r²SCAN+rVV10, with independent particles gives Mg7Sn4 [#71] a film extinction coefficient at 193 nm of 1.89 and a Re(ñ) of the film at 193 nm of 0.36. r2SCAN meta-GGA gives Er2SnC [Pmma] (no spin) an enthalpy of formation of -0.7 eV atom⁻¹. r2SCAN meta-GGA predicts that Sr2Rh3Ga [R-3m] (wavelength: 1000, thickness: 10) has a b* value of 7, a C* of 8, a flat-surface solar absorptance of 40 %, a visible light transmittance of a film 10 nm thick of 25 %, a spectral width of the hyperbolic region of 0.00 eV and a polarization contrast in reflectance at 1000 nm of 12 points. r2SCAN meta-GGA predicts that LuGaBr [#164] has a net magnetization of 0.0 μ_B/atom. PET-MAD, in a cluster expansion on structures that the potential relaxed and DFT didn't gives ScZrBi [I4/mmm] (pair: Sc Zr) (remark: or higher) a temperature at which the structure becomes fully disordered in a cluster expansion trained on machine-learning potential energies of 4000 K. r2SCAN meta-GGA gives Sr2Zn(OH)6 [#14] a clamped-ion permittivity ε∞ computed with the r2SCAN functional of 2.98. r2SCAN meta-GGA gives cubic Ag2MoO4 a bulk modulus B of 84 GPa. Experimentally, Cd0.5Ca0.5O (alloy, Fm-3m) has an optical gap of 2.83 eV. G₀W₀@HSE06 with spin-orbit coupling predicts that CaCdO2 [#51] (start: HSE06) has a calculated band-gap energy of 3.0 eV.